Calculations on L10 TiAl with r2SCAN yield an elastic Debye temperature of 588.9 K.
With PBEsol, we obtain for CsLuC2O6 (C2/c) an elastic Debye temperature of 298.4 K.
With LDA, we obtain for gallium aluminum arsenide (Ga$_{2}$AlAs$_{3}$) (I$\bar{4}$m2) an elastic Debye temperature of 351.2 K.
Calculations on Si2CO6 (C2) with optB88-vdW yield an elastic Debye temperature of 674.4 K.
With PBEsol, we obtain for Na$_{2}$As$_{2}$SnS$_{6}$ (P$\bar{3}$) an elastic Debye temperature of 264.2 K.
With rigid-ion Morse (force field), we obtain for nickel zinc oxide (NiZnO$_{2}$) (P1) (remark: doubtful: it relaxed to a cell whose proportions differ from the given one's by over 8%) an elastic Debye temperature of 434.9 K.
Calculations on In8PAs7 (Pm) with PET-OMAD-S (machine-learned potential) yield an elastic Debye temperature of 240.8 K.
Calculations on ordered Mg$_{0.5}$Zn$_{0.5}$Se (P3m1) with PBEsol yield an elastic Debye temperature of 245.5 K.
Calculations on MoRuN2 (C2/c) with MACE-MPA-0 (machine-learned potential) yield an elastic Debye temperature of 564.0 K.
With PBEsol, we obtain for ZnGeCS (Pmm2) an elastic Debye temperature of 470.2 K.
With PBE+D3, we obtain for Ag$_{2}$PbAsI (P3m1) an elastic Debye temperature of 105.7 K.
Calculations on SnSi$_{2}$Ge$_{3}$ (Imm2) with SevenNet-0 (machine-learned potential) yield an elastic Debye temperature of 236.4 K.
With PET-OMat-S (machine-learned potential), we obtain for In3GaN4 (Pm) an elastic Debye temperature of 419.0 K.
Calculations on indium gallium nitride (InGa$_{2}$N$_{3}$) (I$\bar{4}$m2) with PBE yield an elastic Debye temperature of 500.7 K.
Calculations on ordered Hf$_{0.5}$Zr$_{0.5}$Si$_{0.5}$Ge$_{0.5}$ (Pm) with PET-OMAD-S (machine-learned potential) yield an elastic Debye temperature of 365.8 K.
With PET-OMAD-S+D3(BJ) (machine-learned potential), we obtain for indium gallium aluminum antimonide (In$_{3}$GaAl$_{2}$Sb$_{6}$) (Cm) an elastic Debye temperature of 221.4 K.
Calculations on Heusler Co$_{2}$MnSi (Fm$\bar{3}$m) (on the lattice of Co2MnGa) with PBEsol yield an elastic Debye temperature of 557.9 K. In the lab, unstrained Co2MnSi (Fm-3m) shows a Debye temperature of 520 K (calorimetric, low-temperature specific heat).
Calculations on yttrium indium nitride (YIn$_{4}$N$_{5}$) (I4/m) with PBE yield an elastic Debye temperature of 480.8 K.
Calculations on ordered CdS$_{0.5}$Se$_{0.5}$ (R$\bar{3}$m) with LDA yield an elastic Debye temperature of 280.6 K.
With PBEsol, we obtain for Ga$_{2}$NbSbO$_{8}$ (Cm) an elastic Debye temperature of 478.6 K.
With PBEsol, we obtain for TaRuCo2 (P4/mmm) an elastic Debye temperature of 467.5 K.
With RPBE, we obtain for Sr2SbF (P4/mmm) an elastic Debye temperature of 252.4 K.
With PBE, we obtain for magnesium mercury zinc sulfide (MgHg$_{3}$Zn$_{2}$S$_{6}$) (P3m1) an elastic Debye temperature of 217.6 K.
With PBE, we obtain for SnGeO4 (Cmmm) an elastic Debye temperature of 569.9 K.
Calculations on scandium indium aluminum oxide (ScInAl$_{2}$O$_{6}$) (P$\bar{3}$m1) with PBE yield an elastic Debye temperature of 669.3 K.
With r2SCAN, we obtain for the Pt-Au compound PtAu (R$\bar{3}$m) an elastic Debye temperature of 202.7 K.
Calculations on ZrSi$_{3}$O$_{8}$ (P2/m) with PBE yield an elastic Debye temperature of 911.2 K.
Calculations on BAl$_{5}$As$_{6}$ (Pmm2) with SevenNet-0 (machine-learned potential) yield an elastic Debye temperature of 355.7 K.
With PET-MAD-S 1.6 (machine-learned potential), we obtain for Ge9C (Cm) an elastic Debye temperature of 363.9 K.
Calculations on In$_{2}$Ga$_{3}$N$_{2}$As$_{3}$ (Imm2) with PET-OMAD-S (machine-learned potential) yield an elastic Debye temperature of 320.4 K.
Calculations on ordered Sn$_{0.25}$Ge$_{0.125}$Si$_{0.625}$ (Cmm2) with GFN1-xTB (tight binding) yield an elastic Debye temperature of 328.1 K.
Calculations on scandium titanium nitride (ScTiN$_{2}$) (P4/mmm) with r2SCAN yield an elastic Debye temperature of 945.8 K.